compound & space group & system & theory & calculated min. direct gap [eV] & experiment \\
\hline
O8Sr3V2 & R-3m, #166 & biaxially strained by -3.6% in the (0001) plane, cell otherwise fixed & r²SCAN & 4.320 & unstrained O8Sr3V2 (R-3m): optical gap 3.75 eV (powder, diffuse reflectance edge) \\
ordered CuGa0.5Al0.5Te2 & I-4, #82 & - & DD-RSH-CAM+SOC & 1.655 & CuGa0.5Al0.5Te2 (alloy, I-42d): band gap 1.45 eV (nanostructure) \\
wurtzite InSb & P6_3mc, #186 & biaxially strained by -4.5% in the (0001) plane, cell otherwise fixed & rSCAN & 0.311 & unstrained InSb (sphalerite, F-43m): band gap 0.17 eV (300 K, direct) \\
CGe & P-6m2, #187 & biaxially strained by -3% in the (0001) plane, cell otherwise fixed & HSEsol & 3.064 & - \\
zincblende BP & F-43m, #216 & +3% shear deformation between [001] and [110] & HSE06 & 3.934 & BP (F-43m): smallest direct gap 4.25 eV (film, photo- and electroreflectance) \\
Al2NP & Cm, #8 & -3% axial strain in the [100] direction & sX-LDA & 0.599 & - \\
orthorhombic LaYO3 & Pnma & -2.4% biaxial strain in the (001) plane & GW (G₀W₀@PBEsol) & 7.343 & - \\
ordered BeS0.5Se0.5 & I-42d, #122 & - & HSE06 & 3.719 & - \\
CuK5O2Te & P4/mmm, #123 & - & HSE06 & 2.595 & - \\
ordered In0.25Al0.75P0.75As0.25 & Pmm2, #25 & under an applied pressure of 4.5 GPa & WC+SOC & 1.327 & - \\
Ba3O7Ti2 & Fmm2, #42 & - & B1WC & 3.656 & - \\
Pb4SnS3Se2 & Imm2 & -1% biaxial strain in the (100) plane & GW (G₀W₀@HSE06) & 0.378 & - \\
K2Li2TiSe4 & C222 & +1.5% shear strain between [100] and [001] & HSE06 & 2.703 & - \\
LuO3Y & P2_1/m, #11 & with the lattice vectors of LaYO3 & HSE06 & 4.416 & - \\
ordered K0.5Na0.5TlI2 & P2/m, #10 & +3% axial strain in the [100] direction & LAK & 3.242 & - \\
alpha-cristobalite GeO2 & - & - & PBEsol0 & 6.133 & GeO2 (rutile, P42/mnm): band gap 4.68 eV (10 K, optical absorption) \\